DFT results

| formula | space group | system | method | remark | result | experiment |
|---|---|---|---|---|---|---|
| hafnium niobium selenide (HfNb3Se6) | R-3 | - | HSE | - | formation enthalpy -1.02 eV atom⁻¹ | - |
| calcium hafnium lead oxide (Ca3Hf2PbO9) | P-3m1 | - | r²SCAN | - | directionally averaged hole effective mass (harmonic mean) 1.412 m₀ | - |
| MgPbSn2Te4 | P2/m | - | HSE | - | calculated electronic band gap 0.24 eV | - |
| TiP-type ZrAs | - | pressure: 2.5 GPa | GGA-PBEsol | - | average volume per atom 19.5 A^3/atom | ZrAs (P63/mmc) at ambient pressure: volume 20.16 Å³/atom (diffraction) |
| In3Zn2AlPt3Ba3 | Cm | - | GGA-PBEsol | - | electronic density of states near the Fermi level (within about 0.4 eV) 0.577 states/eV per atom; GH 21.17 GPa; isotropic Young's modulus in the Voigt–Reuss–Hill (VRH) scheme 56.50 GPa; largest normal-mode wavenumber at the simulation cell's Brillouin-zone center 318.3 cm^-1; Voigt-Reuss-Hill Poisson ratio ν_VRH 0.334; polycrystalline longitudinal sound velocity 3.254 km s⁻¹ | - |
| barium iridium fluoride (BaIrF6) | R-3m | - | r²SCAN | - | formation enthalpy -2.70 eV atom⁻¹ | - |
| scandium hafnium telluride (Sc2HfTe4) | Cmmm | under biaxial strain of +1% in the (001) plane | BEEF-vdW | - | electronic density of states near the Fermi level (within about 0.2 eV) 0.663 states/eV per atom; strain-induced change in total energy 1.657 meV/atom; mean in-plane stress σ∥ (positive = tensile) 0.930 GPa | - |
| molybdenum nitride (Mo4N3) | R-3m | - | GGA-PBEsol | - | electronic density of states near the Fermi level (within about 0.2 eV) 0.624 states/eV per atom | - |
| Y2VAu3 intermetallic | R-3m | - | r²SCAN | - | calculated electronic band gap 0.00 eV | - |
| zirconium sulfide (ZrS2) | R-3m | under biaxial strain of +0.5% in the (0001) plane | PET-OMAD-S+D3(BJ) (machine-learned potential) | - | average volume per atom 20.7 A^3/atom | - |
| SiH3Cl | Cmc21 | pressure: 4 GPa | LMBJ | - | calculated minimum vertical band gap 7.226 eV | - |
| lithium vanadium oxide (LiVO2) | P63/mmc | - | r²SCAN | - | average volume per atom 8.1 A^3/atom | - |
| barium lanthanum nitride (BaLaN) | P4/nmm | - | BLYP | - | lowest ω_opt(Γ) (< 0 if imaginary) 57.50 cm^-1 | - |
| InHgBi2P2 | Pm | - | HSE | - | lowest ω_opt(Γ) (< 0 if imaginary) 48.54 cm^-1 | - |
| Y2CuZnSb2O2 | P-4m2 | - | r²SCAN | - | formation enthalpy -1.87 eV atom⁻¹ | - |
| manganese boride (Mn2B) | I4/mcm | - | PBEsol+SOC | - | electronic density of states near the Fermi level (within about 0.4 eV) 0.987 states/eV per atom | - |
| W2Ir3Zn intermetallic | P4/mmm | - | r²SCAN | - | phonon-limited in-plane resistivity ρab at 300 K 8.302 μΩ cm; phonon-limited resistivity along the c axis at 300 K 11.66 μΩ cm; λep 0.372; electron MFP at 300 K 13.11 nm | - |
| L10 IrTa | - | - | HSE | - | Debye temperature ΘD from the average sound velocity 328.0 K | - |
| CaCd2Sb2 | P-3m1 | at 6 GPa | BEEF-vdW | - | average volume per atom 26.7 A^3/atom | CaCd2Sb2 (P-3m1) at ambient pressure: volume 28.44 Å³/atom (diffraction) |
| ordered ZnS0.25Te0.75 | Amm2 | - | r²SCAN | - | average volume per atom 26.2 A^3/atom | - |
| titanium tin tantalum selenide (TiSnTaSe6) | P3m1 | under biaxial strain of +1% in the (10-10) plane | HSE06+D3(BJ) | - | electronic density of states near the Fermi level (within about 0.2 eV) 0.248 states/eV per atom; strain-induced change in total energy 1.379 meV/atom; mean in-plane stress σ∥ (positive = tensile) 1.016 GPa | - |
| strontium tantalum niobium oxide (Sr2TaNbO7) | Cm | under biaxial strain of -3% in the (001) plane | GGA-PBEsol | - | lowest ω_opt(Γ) (< 0 if imaginary) 61.09 cm^-1; relative permittivity εr (electronic contribution, averaged over directions) 3.428; zero-frequency electronic refractive index (directional average) 1.851 | - |
| CdBeSi2As4 | I-4 | - | PET-OMAD-S (machine-learned potential) | - | average volume per atom 21.2 A^3/atom | - |
| Al3B3As4Sb2 | P3m1 | under biaxial strain of +0.75% in the (0001) plane | r²SCAN | - | average volume per atom 20.2 A^3/atom | - |
| ordered In0.8Al0.2P0.2Sb0.8 | R3m | - | GGA-PBEsol | without LO-TO splitting | highest phonon wavenumber at q = 0 (without LO–TO splitting) 311 cm^-1 | - |
| Ni2AgCuIn2 intermetallic | P3m1 | under biaxial strain of -2% in the (11-20) plane | SevenNet-l3i5 (machine-learned potential) | - | strain-induced change in total energy 4.804 meV/atom; mean in-plane stress σ∥ (positive = tensile) -2.555 GPa | - |
| Sn5GeSi3C | Cm | pressure: 0.5 GPa | PET-MAD-S 1.6 (machine-learned potential) | without LO-TO splitting | highest phonon wavenumber at q = 0 (without LO–TO splitting) 564 cm^-1 | - |
| FeB-type TiSi | Pnma | - | r²SCAN | - | average volume per atom 14.7 A^3/atom | - |
| Au2BaSiTe3Se | Cm | - | rev-vdW-DF2 | doubtful: the gap is so narrow that the bands may be inverted | directionally averaged hole effective mass (harmonic mean) 0.511 m₀ | - |
| VHfSi2C4 | P3m1 | - | GGA-PBEsol | - | formation enthalpy -0.02 eV atom⁻¹ | - |
| niobium vanadium oxide (NbVO5) | P4/nmm | - | CHGNet 0.3.0 (machine-learned potential) | - | C44 21.57 GPa; Voigt-Reuss-Hill Poisson ratio ν_VRH 0.321; polycrystalline longitudinal sound velocity 5.115 km s⁻¹; transverse sound velocity vt of the polycrystalline aggregate 2.626 km s⁻¹; Debye temperature ΘD from the average sound velocity 361.2 K | - |
| β-V2O5 | P21/m | +1.2% uniaxial strain along [100] | PET-MAD-S 1.6+D3(BJ) (machine-learned potential) | - | average volume per atom 11.3 A^3/atom | unstrained V2O5 (Pmmn): volume 12.91 Å³/atom (diffraction) |